EuAl2Ge2 (P-3m1): theory against experiment

Net moment: expt.: 1.4 μB (saturation moment per atom, trigonal CaAl2Si2-type, single crystal, 2 K, isothermal magnetization) | calculated: GGA-PBEsol 1.373 μB/atom; r2SCAN meta-GGA 1.386 μB/atom; HSE12 1.402 μB/atom; SOGGA 1.373 μB/atom; HSE06 hybrid DFT 1.4 μB/atom